According to PBE+rVV10L, L10 NiFe in P4/mmm has an electronic density of states near the Fermi level (within about 0.2 eV) of 0.627 states/eV per atom, an avg. Fermi velocity vF of 4.695 10⁵ m/s, a spin polarisation of the electronic states near the Fermi level of -43.56 %, a largest local spin magnetic moment μ_spin of 2.635 μB, a direction-averaged ωp of 6.380 eV and a basal-plane Drude plasma energy ħω_p of 6.455 eV. In the lab, NiFe (alloy, Fm-3m) shows an ordered moment of 2.6 μB (for Fe, neutron diffuse scattering).
At the Stillinger-Weber (force field) level, wurtzite CdTe in P63mc, #186 shows a Voigt–Reuss–Hill shear modulus of 19.94 GPa, an E_Hill of 51.76 GPa, an elastic modulus C11 of 70.58 GPa, an elastic modulus C12 of 30.34 GPa, an elastic modulus C13 of 26.96 GPa and an elastic modulus C33 of 73.96 GPa. In the lab, CdTe (F-43m) shows a shear modulus of 13.9 GPa (polycrystal). In the lab, CdTe (cubic, F-43m) shows a Young's modulus of 36.52 GPa.
At the MACE-MPA-0 (machine-learned potential) level, rhombohedral Sc2InAlO6 in R3, #146 shows a volume per atom of 11.4 Å³ per atom.
At the DFT (PBEsol) level, tetragonal SrZrO3 in P4/mbm, #127 shows a volume per atom of 13.7 Å³ per atom. Measurements on SrZrO3 (Pnma) find a volume of 13.79 Å³/atom (diffraction).
At the GLLB-SC level, InAlSe2 in Cm (+2% uniaxial strain along [100], other dimensions held) shows a harmonic average of the effective mass of holes over crystal directions of 0.388 mₑ.
At the DFT-LDA level, monoclinic Mg3GeO4 in Cm, #8 (-1.5% equibiaxial strain in (010)) shows a theoretical energy gap of 2.00 eV.
At the DFT (PBEsol) level, monoclinic EuYbMg4Bi4 in C2/m, #12 shows a crystallographic density Dx of 7.095 g/cm3, an average nearest-neighbor distance ⟨dNN⟩ of 2.976 Å, a unit-cell parameter a of 17.22 Å, a unit cell dimension b of 4.742 Å, a c-axis lattice parameter of 8.198 Å and an angle between the a and c axes of the conventional cell of 118.4 °.
According to MACE-MPA-0 (machine-learned potential), trigonal TaW2MoN4 in P-3m1, #164 (remark: without LO-TO splitting) has a maximum zone-center phonon frequency (no LO-TO splitting) of 586 cm-1.
According to DFT (r2SCAN), monoclinic CoPtGeSi in Pm, #6 (remark: doubtful: it includes the strain energy of another functional's geometry) has a formation enthalpy of -0.41 eV atom⁻¹.
At the hybrid DFT (HSE06) level, a sheet of LiBiBr4 (+0.5% biaxial strain in its plane) shows an electron affinity of 4.30 eV.
According to DFT (PBE), hexagonal PrRu3C2 in P6/mmm, #191 has a volume per atom of 12.7 Å³ per atom.
At the DFT (PBEsol) level, trigonal ZrSi3C2Ge2 in P3m1, #156 shows a formation enthalpy of 0.20 eV atom⁻¹.
At the hybrid DFT (HSE06) level, Sr2BiNbO6 in Pmm2 shows a theoretical Eg^dir of 2.976 eV.
At the DFT-LDA level, rhombohedral SnSi11 in R3, #146 shows a bulk elastic modulus of 90 GPa.
At the DFT (PBEsol) level, In4Ga4As3Sb5 in Pmm2 shows a formation enthalpy of -0.12 eV atom⁻¹.
At the DFT (PBEsol) level, BaAu5 in P6/mmm (remark: doubtful: the k-mesh, or the interpolation on it, may be too coarse) shows an electronic density of states near the Fermi level (within about 0.2 eV) of 0.431 states/eV per atom.